DFT results

## orpiment (As2S3) (P21/c), +1% biaxial strain in the (010) plane
r²SCAN+D3(BJ) results
volume: 24 Å³/atom
expt.: unstrained As2S3 (P21/c): volume 23.38 Å³/atom (diffraction)

## Fe5Ta4Ti (P4/mmm, no. 123), +2.4% biaxial strain in (001), no Poisson relaxation
DFT-PBEsol results
remark: doubtful
net moment: 0.4 μB/atom

## C16H10CdN4S4 (C2)
rVV10 results
mean distance from the Cd site to its 2 nearest neighbours: 2.488 Å

## Cu2LiMg3 (P4/mmm, no. 123)
PBEsol+D3(BJ) results
remark: doubtful: it includes the strain energy of another functional's geometry
energy of formation: -0.1 eV/atom

## Ge4S2SeTe (P4/mmm)
DFT-PBEsol results
energy of formation: -0.1 eV/atom

## silver tetrathioarsenate (Ag3AsS4) (Pmn21, no. 31), under biaxial strain of -1% in the (100) plane
DFT-HSE06 results
calculated band gap: 1.7 eV

## Cu2CoTa (Pmmn, no. 59)
PBEsol+DMFT results
calculated band gap: 0.0 eV

## CrSnInH6 (P-6m2, no. 187)
DFT-HSE06 results
calculated band gap: 0.0 eV

## MoHf2SiC4 (P3m1, no. 156), P3m1-ordered, unlike-pair fraction 10%
SOGGA11 results
density of states within about 0.4 eV of the Fermi level: 0.274 states/eV per atom

## Sr2FeNbO6 (Fm-3m)
DFT-HSE06 results
calculated band gap: 2.6 eV
expt.: band gap 2.06 eV (cubic double perovskite)

## Ga2Pd4Mg3 (P-3m1, no. 164), under biaxial strain of -2.4% in the (0001) plane
SOGGA results
volume: 15 Å³/atom

## Zr3SeTe5 (P3m1, no. 156)
HSE06+D3(BJ) results
density of states within about 0.2 eV of the Fermi level: 0.163 states/eV per atom